DFT (r2SCAN) gives Ir2SnPb7 (space group Cm, no. 8) a mean atomic volume of 26.4 Å^3/atom.

DFT (r2SCAN) predicts that UPdSb2 (space group P4/nmm, no. 129) has a mean atomic volume of 23.3 Å^3/atom.

hybrid DFT (HSE06) predicts that Ca2CdO3 (space group C2/m) has a mean atomic volume of 13.6 Å^3/atom.

SevenNet-l3i5 (machine-learned potential) gives SrPtZn4 (space group P-6m2, no. 187) a mean atomic volume of 19.2 Å^3/atom.

PET-OMat-S (machine-learned potential) predicts that Cr3Re4 (space group I4/mmm, no. 139) has a mean atomic volume of 13.6 Å^3/atom.

rev-vdW-DF2 predicts that AlBrI2 (space group P-1) has a mean atomic volume of 39.1 Å^3/atom.

MACE-MPA-0 (machine-learned potential) gives CaMgW4O10 (space group Amm2, no. 38) a mean atomic volume of 14.0 Å^3/atom.

r²SCAN+rVV10 predicts that Mg2Pt9Ir (space group P4/mmm, no. 123) has a mean atomic volume of 15.0 Å^3/atom.

WC gives β-CuCNS (space group R3m, no. 160) a mean atomic volume of 17.0 Å^3/atom. In experiments on CuCNS (Pbca), the volume is 16.53 Å³/atom (diffraction).

DFT-PBEsol predicts that Cs2CuF4 (space group I4/mmm, no. 139) has a mean atomic volume of 18.3 Å^3/atom.

r²SCAN+D3(BJ) predicts that C4H5BrClN3 (space group P-1, no. 2) (+1.5% biaxial strain in the (001) plane) has a mean atomic volume of 12.0 Å^3/atom. Measurements on unstrained C4H5BrClN3 (P-1) find a volume of 11.97 Å³/atom (158 K, diffraction).

DFT-PBEsol gives LiSr2AgP2 (space group Pmma) a mean atomic volume of 22.1 Å^3/atom.

DFT (r2SCAN) predicts that Ba2BiCl (space group R-3m, no. 166) has a mean atomic volume of 40.9 Å^3/atom.

r²SCAN+D4 predicts that C2As2F12N2Te4 (space group P21/c) (at 3 GPa) has a mean atomic volume of 16.3 Å^3/atom.

DFT-PBEsol gives In4SnC2Te (space group P-6m2) a mean atomic volume of 19.6 Å^3/atom.

DFT (LDA) gives NiAs-type MgTe (space group P63/mmc) (+1% uniaxial strain along [1-100]) a mean atomic volume of 25.7 Å^3/atom. Experiment gives unstrained MgTe (P63mc) a volume of 32.42 Å³/atom (diffraction).